Calculated properties

GGA-PBEsol run on Sn4S4SeTe3 [Cm] finished: density of states within about 0.4 eV of the Fermi level = 0.217 states/eV per atom
PET-OMat-S (machine-learned potential) run on Mo₃Nb₂W₃ [#166], 1/1 superlattice finished: bulk modulus = 249 GPa
SCAN run on CGe, ultrathin sheet finished: electron affinity = 2.77 eV
GGA-PBEsol run on TaNb3BiAsP2 [Pm], 2 + 2 superlattice finished: formation energy = -0.56 eV/atom
r²SCAN run on half-Heusler BiDyPt finished: largest spin moment on one atom = 4.725 μB
PW91 run on AlAsGa₃P₂Sb [#8], 1/1 superlattice (remark: doubtful: it includes the strain energy of another functional's geometry) finished: formation energy = -0.33 eV/atom
GGA-PBE run on GeSiSn₂ [#13], 2/2 superlattice finished: volume = 29.1 Å³/atom
HSE06@PBE run on Al₂AsGa₂P₂Sb [#81], 2/2 superlattice finished: computed band gap = 1.65 eV
GGA-PBEsol run on AgPd [#156], 4/4 superlattice (remark: doubtful) finished: density of states within about 0.4 eV of the Fermi level = 0.884 states/eV per atom
GGA-PBE run on As₂Pd [#15] finished: elastic Debye temperature = 284.0 K
DFT-LDA run on PtS₂, ultrathin sheet finished: computed band gap = 1.72 eV
PET-MAD-S 1.6 (machine-learned potential) run on BaF₂N₂SrZn₂ [#11], 2/2 superlattice finished: shear modulus (Hill average) = 30.08 GPa, Young's modulus (Hill average) = 80.23 GPa, Poisson's ratio (Hill average) = 0.334, longitudinal speed of sound in a polycrystal = 4.573 km/s, transverse speed of sound in a polycrystal = 2.286 km/s, elastic Debye temperature = 308.2 K
GGA-PBE run on PdFeCoNi [Pmmm] finished: magnetic moment = 1.37 μB/atom [lab value: Fe0.25Co0.25Ni0.25Pd0.25 (alloy, Fm-3m): saturation moment per atom 1.458 μB (50 K, isothermal magnetization curve)]
r2SCAN+rVV10 run on GePd₂Si [#26], 1/1 superlattice finished: density of states within about 0.4 eV of the Fermi level = 0.259 states/eV per atom
PBEsol+D3 run on AlGaN2 [P-6m2], 3 + 3 superlattice finished: computed band gap = 1.85 eV
RPBE run on FeNiSeTe [#187], 2/2 superlattice (remark: doubtful: it includes the strain energy of another functional's geometry) finished: formation energy = -0.01 eV/atom
MACE-MPA-0 (machine-learned potential) run on Nb4CNO2 [R-3m], 2 + 2 superlattice (remark: doubtful: it relaxed to a cell whose proportions differ from the given one's by over 8%) finished: formation energy = -1.25 eV/atom
GGA-PBEsol run on C₂NbTa₂V [#156], 2/2 superlattice (remark: doubtful: it includes the strain energy of another functional's geometry) finished: formation energy = -0.57 eV/atom
MACE-MPA-0 (machine-learned potential) run on Cu₂NbO₆Ta [#148], 1/1 superlattice finished: bulk modulus = 199 GPa
r²SCAN run on CdS₂Zn [#47], 3/3 superlattice finished: density = 5.482 g/cm³, mean distance to the nearest neighbour = 2.575 Å, lattice constant a = 3.687 Å, lattice constant b = 5.312 Å, lattice constant c = 11.22 Å, mean distance from Cd to its 6 nearest neighbours = 2.698 Å
PET-OMat-S+D3(BJ) (machine-learned potential) run on BrIP₂Zn₄ [#156], 1/1 superlattice finished: elastic constant C44 = 3.26 GPa
GGA-PBE run on Co₂Rh₂Ru₂TaTi [#47], 2/2 superlattice finished: density of states within about 0.4 eV of the Fermi level = 1.019 states/eV per atom
HSE06+D3(BJ) run on GaS, ultrathin sheet, 2L, θ = 180°, S-over-hollow registry finished: computed smallest direct gap = 3.123 eV
DFT-LDA run on wolframite-type ScTaO4 [P2/c] finished: lattice constant a = 4.755 Å, lattice constant b = 5.603 Å, lattice constant c = 5.039 Å, density = 7.173 g/cm³, mean distance to the nearest neighbour = 1.933 Å, β of the conventional cell = 91.35 °
GGA-PBE run on AlInN₆Sc₄ [#47], 1/1 superlattice finished: hole mass (harmonic mean over directions) = 0.440 m_e
MS2 run on GeSb2S4, sheet (remark: doubtful) finished: electron affinity = 4.91 eV
HSE run on MoSeTe, sheet, two layers, parallel, Te over Se finished: computed smallest direct gap = 1.333 eV
GGA-PBEsol run on WO3 [R-3c] (remark: doubtful) finished: electron effective mass = 0.25 m_e [lab value: WO3 (P21/c): electron mass 0.9 m_e (298 K, approximate value)]
PET-MAD-S 1.6 (machine-learned potential) run on AsSbSnZn [#24], 1/1 superlattice finished: elastic Debye temperature = 240.9 K
GGA-PBEsol run on Ag₂CoMnO₄ [#164], 1/1 superlattice finished: formation energy = -1.00 eV/atom
DFT-LDA run on As₂BaPt₂Sr [#187], 4/4 superlattice finished: formation energy = -1.00 eV/atom
RPBE run on Au₃Li [#194] finished: density of states within about 0.4 eV of the Fermi level = 0.221 states/eV per atom